First-principles data

formula & symmetry & system & functional & remark & result & experimental value \\
\hline
PbSiGe2 & R3m & - & GGA-PBE & - & lattice constant a 4.228 Å; lattice constant c 21.18 Å; density 5.781 g/cm³; mean distance to the nearest neighbour 2.516 Å; shortest distance between two atoms 2.412 Å & - \\
SnZnSe2 & R3m & - & PBE+D3(BJ) & - & lattice constant a 3.973 Å; lattice constant c 23.43 Å & - \\
orthorhombic FeSe2 & - & As_Se, site fraction 1/16 & GGA-PBE & - & lattice constant a 4.833 Å; lattice constant b 5.790 Å; lattice constant c 3.572 Å; mean distance from the doped site to its 4 nearest neighbours 2.404 Å; change in volume per atom -0.031 % & - \\
GaAl7As8 & C2/m & - & GGA-PBEsol & - & lattice constant a 11.90 Å; lattice constant b 7.508 Å; lattice constant c 6.513 Å & - \\
ilmenite-type LiNbO3 & R-3 & - & GGA-PBE & - & lattice constant a 5.245 Å; lattice constant c 14.45 Å; density 4.278 g/cm³; mean distance to the nearest neighbour 1.948 Å; shortest distance between two atoms 1.893 Å & a = 5.212, c = 14.356 Å (powder, Powder X-ray Rietveld refinement); LiNbO3 (trigonal, R3c): density 4.64 g/cm³ (X-ray density) \\
Heusler VFe2Al & - & - & GGA-PBEsol & - & lattice constant a 5.639 Å & a = 5.763 Å (powder X-ray diffraction) \\
Zn4SSeTe2 & Amm2 & Cu_Zn (next to 2 Se and 2 Te), 12.5% Cu substitution & GGA-PBE & - & lattice constant a 4.148 Å; lattice constant b 8.196 Å; lattice constant c 11.83 Å; mean distance from the doped site to its 4 nearest neighbours 2.495 Å; change in volume per atom -1.772 % & - \\
TiMoS2Se2 & P3m1 & - & rVV10 & - & lattice constant a 3.363 Å; lattice constant c 12.57 Å & - \\
WSeTe & Pnnm & As_Te, site fraction 1/8 & rev-vdW-DF2 & - & lattice constant a 5.885 Å; lattice constant b 13.60 Å; lattice constant c 3.399 Å; mean distance from the doped site to its 3 nearest neighbours 2.574 Å; change in volume per atom -1.847 % & - \\
GdScFe4 & F-43m & - & GGA-PBEsol & not the ground state & lattice constant a 6.991 Å & - \\
Mo2Se3Te & P3m1 & Ta_Mo (next to 6 Se), site fraction 1/8 & PBE+D3(BJ) & - & lattice constant a 3.358 Å; lattice constant c 12.81 Å; mean distance from the doped site to its 6 nearest neighbours 2.569 Å; change in volume per atom 0.465 % & - \\
cotunnite (PbCl2) & Pnma & - & GGA-PBEsol & - & lattice constant a 7.546 Å; lattice constant b 4.487 Å; lattice constant c 9.075 Å & a = 7.605 Å (compiled crystal data, on the paper's own axes) \\